Calculated properties

We ran r2SCAN on CoPt3 (#166) and found that its lattice constant a is 2.728 Å, its lattice constant c is 26.86 Å, its density is 18.53 g/cm³ and its mean distance to the nearest neighbour is 2.633 Å.
We ran PBEsol on Ta2CN (#164) and found that its lattice constant a is 2.986 Å, its lattice constant c is 11.45 Å, its density is 14.57 g/cm³ and its mean distance to the nearest neighbour is 2.228 Å.
When B3AlPSb3 (#160) is calculated with r2SCAN, the lattice constant a is 3.722 Å, the lattice constant c is 37.69 Å, the density is 5.022 g/cm³ and the mean distance to the nearest neighbour is 2.270 Å.
We ran r2SCAN on Sn5GeSi3C (#8) (0.5 GPa) and found that its lattice constant a is 21.43 Å, its lattice constant b is 4.113 Å, its lattice constant c is 5.827 Å, its density is 5.120 g/cm³, its mean distance to the nearest neighbour is 2.394 Å and its shortest distance from C to its first shell of neighbours is 2.215 Å.
We ran HSE06 on YCrF6 (#148) (-4.5% isotropic strain within the (0001) plane) and found that its lattice constant a is 5.502 Å, its density is 3.376 g/cm³, its mean distance to the nearest neighbour is 1.937 Å, its shortest distance from Y to its first shell of neighbours is 2.170 Å and its longest distance from Y to its first shell of neighbours is 2.170 Å.
When TiNb2Al9 (Fmmm) (at 7.5 GPa) is calculated with r2SCAN, the lattice constant a is 5.326 Å, the lattice constant b is 8.427 Å, the lattice constant c is 15.97 Å, the density is 4.415 g/cm³, the mean distance to the nearest neighbour is 2.652 Å and the shortest distance from Ti to its first shell of neighbours is 2.636 Å.
We ran r2SCAN on barium diazenide (#15) and found that its lattice constant a is 7.144 Å, its lattice constant b is 4.407 Å, its lattice constant c is 7.280 Å, its density is 4.957 g/cm³, its mean distance to the nearest neighbour is 1.695 Å and its β of the conventional cell is 104.8 °. Experimentally, it has a = 7.175, b = 4.396, c = 7.239 Å (powder neutron diffraction, on the paper's own axes).
We ran PBEsol on nickelous oxide (#166) (under uniaxial strain of -1.5% in the [11-20] direction) and found that its lattice constant a is 2.921 Å, its lattice constant c is 7.138 Å, its density is 7.123 g/cm³, its mean distance to the nearest neighbour is 2.054 Å, its shortest distance from Ni to its first shell of neighbours is 2.054 Å and its longest distance from Ni to its first shell of neighbours is 2.064 Å. In the lab, unstrained NiO (NaCl type, rhombohedrally distorted, R-3m) shows a = 4.18 Å. In the lab, unstrained NiO (trigonal, R-3m) shows a density of 6.79 g/cm³ (296 K, X-ray density).
We ran r2SCAN on V2TiSiC4 (#156) and found that its lattice constant a is 3.178 Å, its lattice constant c is 10.53 Å, its density is 4.072 g/cm³, its mean distance to the nearest neighbour is 1.912 Å, its shortest distance from V to its first shell of neighbours is 1.847 Å and its longest distance from V to its first shell of neighbours is 2.036 Å.
We ran HSE06 on CrVO4-type aluminium orthophosphate and found that its lattice constant a is 5.096 Å, its lattice constant b is 7.578 Å, its lattice constant c is 6.019 Å, its density is 3.485 g/cm³, its mean distance to the nearest neighbour is 1.571 Å and its shortest distance from Al to another atom is 1.799 Å. Measurements on AlPO4 (berlinite, P3121) find a density of 2.64 g/cm³.
When SrPdO3 (#12) (+2% isotropic strain within the (010) plane) is calculated with r2SCAN, the lattice constant a is 9.867 Å, the lattice constant b is 5.364 Å, the lattice constant c is 5.442 Å, the density is 5.764 g/cm³, the mean distance to the nearest neighbour is 2.126 Å and the shortest distance from Pd to its first shell of neighbours is 2.001 Å.
When solid hydrogen peroxide (HO) (+1.6% isotropic strain within the (110) plane) is calculated with HSE06+D3, the lattice constant a is 4.043 Å, the lattice constant c is 7.745 Å, the density is 1.785 g/cm³, the mean distance to the nearest neighbour is 0.992 Å, the shortest distance from H to its first shell of neighbours is 0.991 Å and the longest distance from H to its first shell of neighbours is 0.992 Å. In experiments on unstrained HO (P41212), a = 4.016, c = 7.855 Å (single crystal, 110 K, X-ray diffraction). In experiments on unstrained HO (solid, P41212), the density is 1.6436 g/cm³ (273 K).
When CuAu-ordered copper aluminum selenide (under uniaxial strain of -1.6% in the [110] direction) is calculated with HSE06+D3 (remark: doubtful: the cell may not be fully relaxed), the lattice constant a is 3.876 Å, the lattice constant c is 5.759 Å, the density is 4.771 g/cm³, the mean distance to the nearest neighbour is 2.457 Å, the shortest distance from Cu to its first shell of neighbours is 2.457 Å and the longest distance from Cu to its first shell of neighbours is 2.777 Å. Measurements on unstrained CuAlSe2 (chalcopyrite, I-42d) find a density of 4.7 g/cm³.
When Ta8Al (#139) is calculated with r2SCAN, the lattice constant a is 9.680 Å, the lattice constant c is 3.426 Å, the density is 15.25 g/cm³, the mean distance to the nearest neighbour is 2.839 Å, the shortest distance from Al to its first shell of neighbours is 2.839 Å and the longest distance from Al to its first shell of neighbours is 2.839 Å.
We ran PBEsol on Zr2FeZn3 (R-3m) and found that its lattice constant a is 5.069 Å, its lattice constant c is 12.48 Å, its density is 7.794 g/cm³ and its mean distance to the nearest neighbour is 2.672 Å.
We ran r2SCAN on Ta2Nb2CN3 (Pmm2) and found that its lattice constant a is 2.871 Å, its lattice constant b is 2.974 Å, its lattice constant c is 10.28 Å, its density is 11.39 g/cm³ and its mean distance to the nearest neighbour is 2.231 Å.
When GaAlAsSb (#26) is calculated with r2SCAN, the lattice constant a is 4.173 Å, the lattice constant b is 7.218 Å, the lattice constant c is 6.876 Å, the density is 4.705 g/cm³ and the mean distance to the nearest neighbour is 2.516 Å.
We ran r2SCAN on NbPt2Ge3 (#6) (remark: doubtful: two programs disagree under PBEsol) and found that its lattice constant a is 4.926 Å and its lattice constant c is 6.163 Å.
We ran r2SCAN on MgSc2Ga (#123) (remark: doubtful: two programs disagree under PBEsol) and found that its lattice constant a is 4.559 Å and its lattice constant c is 3.923 Å.
We ran HSE06 on Ca3Al2As4 (C2/c) (-1.2% biaxial strain in the (010) plane) and found that its lattice constant a is 12.85 Å, its lattice constant b is 10.19 Å, its lattice constant c is 6.557 Å, its density is 3.669 g/cm³, its mean distance to the nearest neighbour is 2.599 Å and its shortest distance from Ca to its first shell of neighbours is 2.872 Å. Measurements on unstrained Ca3Al2As4 (C2/c) find a density of 3.71 g/cm³ (X-ray density, X-ray diffraction).
When LaW2Si2C (#123) is calculated with r2SCAN, the lattice constant a is 4.228 Å, the lattice constant c is 5.497 Å, the density is 9.715 g/cm³, the mean distance to the nearest neighbour is 2.335 Å and the mean distance from Si to its 5 nearest neighbours is 2.574 Å.
We ran rVV10 on germanium(II) fluoride (#19) (remark: doubtful) and found that its lattice constant a is 4.558 Å, its lattice constant c is 7.887 Å and its mean distance to the nearest neighbour is 1.928 Å. As measured, it has a = 4.682, b = 5.158, c = 8.312 Å (diffraction, on the paper's own axes).
We ran r2SCAN on platinum digermanide (#225) and found that its lattice constant a is 6.016 Å, its density is 10.38 g/cm³, its mean distance to the nearest neighbour is 2.605 Å and its mean distance from Ge to its 4 nearest neighbours is 2.605 Å.
We ran r2SCAN+rVV10 on germanium(II) selenide (#166) and found that its lattice constant a is 3.757 Å, its lattice constant c is 23.29 Å, its density is 5.305 g/cm³ and its mean distance to the nearest neighbour is 2.547 Å. Experimentally, GeSe (orthorhombic, Pnma) has a density of 5.6 g/cm³ (298 K).